According to r2SCAN, Cs2LiCo3F12 (C2/m, no. 12) has a magnetic moment of 0.22 μB/atom.
At the PBE+D3 level, LiNbO3-type ZnGeO3 (+1% (0001) biaxial strain) shows a volume of 10.1 Å³/atom.
According to rev-vdW-DF2, CdP2SnS6 (R3, no. 146) has a volume of 23.1 Å³/atom.
At the r2SCAN level, InAl5N6 (Cm) (remark: doubtful) shows a hole mass (harmonic mean over directions) of 1.286 m_e.
At the LDA level, rutile PtO2 shows a density of states within about 0.2 eV of the Fermi level of 0.491 states/eV per atom.
At the PBE level, Mg2Zn3S4Se (R3m, no. 160) (+4.5% (0001) biaxial strain, out-of-plane dimension fixed) shows a theoretical smallest direct gap of 1.540 eV.
According to r2SCAN+rVV10, alpha-PbO (P4/nmm) has a hole mass (harmonic mean over directions) of 2.168 m_e.
At the RPBE level, delta-WN shows a volume of 10.5 Å³/atom. Measurements on it find a volume of 10.23 Å³/atom (diffraction).
At the LDA level, 3R-WS2 (R3m) (+2% uniaxial strain along [0001]) shows an electron effective mass of 0.51 m_e.
According to r2SCAN, Hg2O (Pn-3m, no. 224) (pressurized to 2 GPa) has a theoretical band gap of 0.00 eV.
According to r2SCAN, MnVO3 (R3c, no. 161) (remark: doubtful: it relaxed to a cell whose proportions differ from the given one's by over 8%) has a volume of 10.0 Å³/atom.
According to PBE, ordered Si0.5Ge0.25Sn0.25 (P3m1, no. 156) (+1.2% (10-10) biaxial strain) has a density of states within about 0.2 eV of the Fermi level of 0.031 states/eV per atom, an energy relative to the unstrained cell of 3.045 meV/atom and a mean in-plane stress, positive in tension of 1.656 GPa.